Simulation summary

## Y$_{2}$SSe$_{2}$ (11$\bar{2}$0) in P$\bar{6}$m2, 4.4 Å thick layer
GGA-PBE results
calculated band gap: 0.95 eV

## c-Si (111), 9.4 Å layer with hydrogen surface passivation
PET-OMat-S (machine-learned potential) results
surface energy relative to the bulk and H2 molecules: 0.065 J/m²

## CaZnHf2O4F4 in Cm
GGA-PBEsol results
electron effective mass: 0.63 electron masses

## InGa$_{2}$Sb$_{3}$ (100) in I$\bar{4}$m2, 4.4 Å thick layer
GGA-PBEsol results
surface energy: 0.43 J/m²

## MoReS2Se2 in P1, N substituting for S (site 4 of 4), 1 in 8
r²SCAN+rVV10 results
density of states within about 0.4 eV of the Fermi level: 0.333 states/eV per atom

## TiVRuC in P$\bar{3}$m1, neutral C-site vacancy (v$_\text{C}$) (next to 6 V), pure-element reservoirs, 32-atom supercell
PET-MAD-S 1.6 (machine-learned potential) results
formation energy: 1.93 eV

## Al$_{4}$P$_{3}$As in Amm2, biaxially strained by -1.2% in the (001) plane
HSE06@PBE results
calculated widest gap near the Fermi level: 1.878 eV
calculated gap between filled and empty levels: 1.878 eV

## SnSiO$_{4}$ (010) in Cmmm, 13.0 Å thick layer
DFT-LDA results
calculated smallest direct gap: 1.256 eV

## alpha-LiAlO2 in R-3m, (11-20) surface, 4.2 Å film
revPBE results
electron affinity: 2.56 eV

## ZrTiSeS5 in Pm, sheet, 2 layers
DFT-LDA results
remark: doubtful
ionization energy: 5.96 eV

## fcc Co
GGA-PBE results
volume: 10.9 Å³ per atom
experiment: volume = 11.13 Å³/atom (291 K, diffraction)

## BeGeAs$_{2}$ (11$\bar{2}$0) in R3m, 7.7 Å thick layer
GGA-PBEsol results
ionization energy: 5.03 eV

## delta1-MoN (11$\bar{2}$0), 8.6 Å thick layer
AM05 results
remark: doubtful: it includes the strain energy of another functional's geometry
surface energy: 2.12 J/m²

## Cu$_{2}$TlTe$_{2}$ in I4/mmm
DFT-LDA results
density of states within about 0.2 eV of the Fermi level: 0.346 states/eV per atom

## ScS in Immm
GGA-PBEsol results
volume: 17.1 Å³ per atom
experiment: ScS (Fm-3m): volume = 17.23 Å³/atom (diffraction)

## VZn$_{3}$ in Pm$\bar{3}$m, substitutional Al impurity at the Zn site (Al$_\text{Zn}$), 1 in every 24 substituted
PET-OMAD-S (machine-learned potential) results
substitution energy: -0.49 eV

## spinel Cd$_{2}$SnO$_{4}$, neutral Sn-site vacancy (V$_\text{Sn}$), pure-element reservoirs, 28-atom supercell
r²SCAN results
formation energy: 10.26 eV

## InGa$_{3}$Se$_{4}$ in P3m1
PBE+D3(BJ) results
lattice constant a: 3.832 Å
lattice constant c: 16.07 Å

## InGaAlAs$_{3}$ (010) in Imm2, 8.3 Å thick layer
HSE06@PBE results
electron affinity: 3.67 eV

## TiCoSi (10$\bar{1}$0) in P$\bar{6}$2m, 20.9 Å thick layer
r²SCAN results
work function: 3.96 eV

## wurtzite GaP in P63mc, (10-10) surface, 13.4 Å film
HSE06@PBE results
calculated smallest direct gap: 2.225 eV
experiment: GaP (P63mc): band gap = 2.19 eV (nanostructure, film, 10 K, photoluminescence excitation)

## Sn$_{4}$Ge$_{3}$C in P$\bar{4}$3m
SevenNet-l3i5 (machine-learned potential) results
energy of mixing from SnGe and SnC in the F-43m structure: 142.0 meV/atom

## chalcopyrite ZnGeP2 in I-42d
GGA-PBE results
formation energy: -0.23 eV per atom
experiment: formation enthalpy = -96.7 kJ/mol

## rock-salt CsCl in Fm-3m, Se substituting for Cl, 1 in 16
DFT-LDA results
calculated widest gap near the Fermi level: 3.014 eV
calculated gap between filled and empty levels: 0.000 eV
experiment: undoped CsCl (CsCl type, Pm-3m): band gap = 8.3 eV (mostly low-temperature values)

## Co2NiSi6 in P-3m1
rSCAN results
density of states within about 0.4 eV of the Fermi level: 0.223 states/eV per atom

## Sc$_{3}$C$_{2}$F (11$\bar{2}$0) in P$\bar{3}$m1, 9.9 Å thick layer
rSCAN results
ionization energy: 3.46 eV

## InP, (110) film, about 10 Å thick, with B for the outermost In
GGA-PBE results
mean distance to the nearest neighbour: 2.382 Å
height between the outermost atoms: 7.186 Å
distance from a replaced site to the nearest atom of the rest of the film: 2.023 Å

## Hf2ZrC3 in P-3m1, (10-10) surface, 11.3 Å film
PET-OMAD-S (machine-learned potential) results
surface energy: 3.88 J/m²

## Mg$_{5}$Ge in R32
r²SCAN results
remark: doubtful
density of states within about 0.4 eV of the Fermi level: 0.438 states/eV per atom

## Ge$_{2}$S$_{3}$Se, ultrathin sheet
r²SCAN results
remark: doubtful
electron affinity: 5.64 eV

## Pd$_{5}$InP in P4/mmm, substitutional S impurity at the P site (S$_\text{P}$), 1 in every 4 substituted
GGA-PBEsol results
substitution energy: 1.30 eV

## Cu3Sn in P63/mmc, (0001) surface, 6.5 Å film
WC results
remark: doubtful: it includes the strain energy of another functional's geometry
surface energy: 1.44 J/m²